First-principles data

Compound  Functional  Atomic volume [Å^3/atom]  measured
anticotunnite Mg$_2$Si  PET-OMat-S (machine-learned potential)  19.8  Mg2Si (Fm-3m): volume = 21.22 Å³/atom (diffraction)